Calculated properties

DFT-LDA gives Al2NP (R3m) a volume of 14.7 Å3/atom.
r2SCAN meta-GGA predicts that Ir2Au (I4/mmm) has a volumetric mass density of 20.94 g/cc, a nearest-neighbor distance averaged over all atoms of 2.670 Å, an a of 2.771 Å, a cell parameter along the c axis of 12.00 Å and an average of the 12 shortest interatomic distances from the Au site of 2.854 Å.
r²SCAN+D3(BJ) gives beta-cristobalite silicon dioxide (I-42d) ((110)-plane biaxial strain: +1.5%) a volume of 14.9 Å3/atom. Experimentally, unstrained SiO2 (P3121) has a volume of 12.62 Å³/atom (diffraction).
HSE06 hybrid DFT predicts that tetragonal LiMg2GaS4 (I-42m) has a theoretical smallest direct gap of 4.369 eV.
DFT-LDA predicts that triclinic CoSnCl5F (P1) has a maximum site-projected spin moment of 2.445 μ_B.
DFT (PBEsol) predicts that rhombohedral Pd3PtAs8 (R-3) has a volume of 17.9 Å3/atom.
PET-OMAD-S (machine-learned potential) gives tetragonal MgZnO2 (P-4m2) (at 3 GPa) a volume of 11.6 Å3/atom.
HSEsol gives monoclinic In4HgSeTe2 (P2/m) (at 1 GPa) a volume of 26.5 Å3/atom.
r2SCAN meta-GGA predicts that rhombohedral GaAlNP (R3m) ((0001)-plane biaxial strain: +0.5%) has a softest optical mode frequency at q = 0 (negative if unstable) of 131.4 1/cm.
SCAN+rVV10 gives tetragonal CaSc2Au3 (P4/mmm) (at the lattice parameters of CaY2Au3) an average DOS within approximately ±0.2 eV of the Fermi level of 0.646 states/eV per atom.
HSE06 hybrid DFT gives tetragonal YAg2Zn2 (I4/mmm) ((110) biaxial strain, ε_∥ = +2.4%, ε_⊥ = 0) a softest optical mode frequency at q = 0 (negative if unstable) of 78.39 1/cm.
DFT (PBEsol) gives rhombohedral PdAu2Zn2 (R-3m) ((0001)-plane biaxial strain: -1%) an average DOS within approximately ±0.2 eV of the Fermi level of 0.210 states/eV per atom, a strain-induced change in total energy of 2.438 meV per atom and an average of the two in-plane principal stresses (tension taken as positive) of -2.618 GPa.
HSE06 hybrid DFT gives orthorhombic Rb2PdSe2 (Immm) (at the lattice parameters of Cs2PdSe2) a theoretical bandgap energy of 1.74 eV.
r2SCAN meta-GGA gives cubic Li3SeF (Pm-3m) a volume of 12.3 Å3/atom.
r²SCAN+D3(BJ) predicts that OsNO2F6 (Cmmm) (at 6 GPa) (remark: doubtful: differences from other cells or methods may come from unequal k-meshes, smearings or other settings) has a maximum site-projected spin moment of 1.637 μ_B.
N12 predicts that pyrite-type SiN2 (ε = +2% along [111], all other strain components zero) has a static ε_r of 11.5.
r2SCAN meta-GGA gives orthorhombic Hf2TiZr6Ag3 (Cmmm) an a of 4.454 Å, a lattice parameter b of 13.38 Å, a cell parameter along the c axis of 8.439 Å, a volumetric mass density of 8.424 g/cc, a nearest-neighbor distance averaged over all atoms of 3.045 Å and a distance from titanium to the closest atom in its first coordination shell of 3.088 Å.
Stillinger-Weber (force field) gives tetragonal Zn8SeTe7 (P-42m) a bulk modulus of 57 GPa.
DFT (PBEsol) gives orthorhombic CsMgCuSe2 (Cmme) a bulk modulus of 22 GPa.
r2SCAN meta-GGA predicts that chalcopyrite ZnSiSb2 ((100)-plane biaxial strain: +1%) has a softest optical mode frequency at q = 0 (negative if unstable) of 61.00 1/cm.
DFT-LDA gives tetragonal Rb2CaCl2I2 (I4/mmm) a softest optical mode frequency at q = 0 (negative if unstable) of 32.89 1/cm, an average high-frequency dielectric constant of 3.224, an orientationally averaged refractive index in the long-wavelength limit of 1.796 and a Δn (n_e − n_o) of 0.047.
DFT (PBEsol) predicts that tetragonal BaEu3Zn2 (P4mm) has a net magnetic moment μ of 3.64 μ_B/atom.
HSE06 hybrid DFT predicts that monoclinic RbK3N4F2 (Cm) (at 15 GPa) has an average DOS within approximately ±0.2 eV of the Fermi level of 0.275 states/eV per atom.
r²SCAN+D4 gives orthorhombic AgNCO (Cmcm) a volume of 14.8 Å3/atom.
DFT (PBEsol) gives hexagonal Zr3CuGa5 (P-62m) (remark: without LO-TO splitting) a highest-frequency Γ mode without LO–TO splitting of 232 1/cm.
DFT (PBEsol) gives orthorhombic RhAu (Fddd) a volume of 15.3 Å3/atom.
AM05 gives monoclinic Ba9Te2Se (C2/m) (remark: doubtful: it includes the strain energy of another functional's geometry) an alloy formation enthalpy from the R-3m parent compounds Ba3Se and Ba3Te of 3.285 meV per atom.
AM05 predicts that rhombohedral La2PtSe (R-3m) has an average DOS within approximately ±0.2 eV of the Fermi level of 0.634 states/eV per atom and a ⟨v_F⟩ of 2.774 10⁵ m/s.
DFT (PBEsol) predicts that tetragonal V2MoPd (P4/mmm) has a bulk modulus of 219 GPa.
DFT (PBEsol) gives tetragonal barium thioaluminate (I422) (remark: doubtful) a m_e* of 0.62 m₀.
PET-OMat-S (machine-learned potential) gives cubic HfCu4Zn (F-43m) an enthalpy of formation of -0.14 eV/atom.
DFT (PBEsol) gives monoclinic InAlGa2O6 (Cm) a volume of 11.1 Å3/atom.